First-principles data

According to PET-OMAD-S (machine-learned potential), BaYAgSe₃ (Cmcm) has an atomic volume of 26 Å3/atom. In experiments on BaYAgSe3 (Cmcm), the volume is 26.36 Å³/atom (diffraction).

At the LDA+U level, PdHgF₆ (R3̄) shows a CBM effective mass of 2.05 m₀.